First-principles data

With SCAN, we obtain for orthorhombic NbMoSn2S8 in No. 25 (+2.25% biaxial strain parallel to (010)) (remark: doubtful: it includes the strain energy of another functional's geometry) a strain energy Es of 4.391 meV/atom. With r2SCAN meta-GGA, we obtain for Sr2HfRuO6 in C2/m (+4.5% biaxial strain in the (001) plane) a magnetic moment per atom of 0.2 μ_B/atom. Calculations on a nanosheet of ordered GaSe0.5S0.5 with PBEsol+SOC (remark: doubtful) yield an electron affinity χ of 3.9 eV. With PET-MAD-S 1.6 (machine-learned potential), we obtain for tetragonal ZrSnS4 in No. 115 a lowest q = 0 optical phonon frequency ν_opt (minus sign if imaginary) of 68.75 cm-1. With r2SCAN meta-GGA, we obtain for orthorhombic Nb3MoRu4 in No. 47 (at 20 GPa) a DOS within ~0.2 eV of EF of 1.165 states/eV per atom. With MACE-MPA-0 (machine-learned potential), we obtain for cubic NaPF6 in No. 225 an average volume per atom of 15 Å³ per atom. In experiments on NaPF6 (Fm-3m), the volume is 13.79 Å³/atom (diffraction). With DFT (PBEsol), we obtain for Ag2In2SeTe3 in Pm (Pm order with 50% unlike pairs) an average volume per atom of 32 Å³ per atom. With r2SCAN meta-GGA, we obtain for defect chalcopyrite CdGa2Se4 in No. 82 (+4.5% biaxial strain parallel to (001)) a relative change in the (001) interplanar spacing of -5.576 %. Calculations on trigonal Hg3S2Se in No. 156 with r2SCAN meta-GGA yield an average volume per atom of 27 Å³ per atom. With GFN1-xTB (tight binding), we obtain for beta-Si3N4 in P63/m a calculated band-gap energy of 4.9 eV. Experiment gives Si3N4 (amorphous) a band gap of 5.0 eV (stoichiometric). Calculations on CaSO4 in F-43m with SCAN yield an average volume per atom of 25 Å³ per atom. When CaSO4 (Cmcm) is measured, the volume is 12.71 Å³/atom (diffraction). Calculations on orthorhombic YVO4 in No. 65 (at 7.5 GPa) with PBE+SOC yield a calculated Eg (direct) of 0.778 eV. Measurements on YVO4 (I41/amd) at ambient pressure find a band gap of 3.5 eV. With r²SCAN+rVV10, we obtain for L12 Ni3Ge in No. 221 an average volume per atom of 11 Å³ per atom. With DFT (PBEsol), we obtain for CuAuO2 in R-3m a DOS within ~0.2 eV of EF of 0.467 states/eV per atom and a Fermi velocity averaged over the Fermi surface of 3.423 10⁵ m/s. With PET-OMat-S (machine-learned potential), we obtain for rhombohedral Hf2ZrTi2N5 in No. 160 a Hill shear modulus of 144.5 GPa, a Young's modulus (Voigt–Reuss–Hill average) of 363.9 GPa, an elastic stiffness coefficient c11 of 433.0 GPa, an elastic stiffness coefficient c12 of 147.6 GPa, an elastic stiffness coefficient c13 of 173.0 GPa and an elastic stiffness coefficient c33 of 412.1 GPa. Calculations on cubic YLu3Ni4Sb4 in No. 215 (at 3 GPa) with MACE-MPA-0 (machine-learned potential) yield an average volume per atom of 20 Å³ per atom.